1. HfTi3O8 [P2/c], (010) surface: r²SCAN+rVV10 ionization potential 7.93 eV
2. monoclinic Al15GeTe8S16 [Cm, monoclinic]: r²SCAN+rVV10 volume 25.3 Å^3/atom
3. Mo2Si2Te7 [P312]: r²SCAN+D4 E_form -0.19 eV atom⁻¹
4. tetragonal Na2CuSbS4 [I-42m, tetragonal]: r²SCAN+rVV10 total magnetic moment per atom 0.00 μB per atom
5. Zn2InAsTe2 [P3m1]: an optimally tuned hybrid with spin-orbit coupling calculated band gap 1.31 eV
6. triclinic Ga19B5N24 [P1, triclinic], without spin polarization: r²SCAN E_form -0.61 eV atom⁻¹
7. Na2CdSe2 [Ibam]: r²SCAN+rVV10 volume 25.5 Å^3/atom
8. triclinic ZrW2O8 [P-1, triclinic]: r²SCAN+rVV10 volume 12.7 Å^3/atom [experimental value: ZrW2O8 (P213): volume 17.44 Å³/atom (diffraction)]
9. Ta3V6Hg2B16 [R-3m], (0001) surface: the study of adsorption in HSE06 (starting from r²SCAN's structures) ΔE_O* (HSE06) 2.54 eV
10. hexagonal LiSrAl2N3 [P6_3/mmc, hexagonal]: DD-RSH-CAM with spin-orbit coupling calculated minimum direct energy gap less the fundamental gap with the dielectric-dependent range-separated hybrid DD-RSH-CAM 0.80 eV
11. monoclinic Li3TaSe4 [C2/c, monoclinic]: r²SCAN+rVV10 volume 19.6 Å^3/atom
12. rhombohedral Sc3AlO6 [R-3, rhombohedral], Ru interstitial (Ru_i): the study of a defect (r²SCAN, against HSE06's band edges) ΔEf of the defect at midgap under optimal growth conditions for its formation 4.32 eV, Ru_i formation energy (EF at midgap, elemental Ru reference) 4.32 eV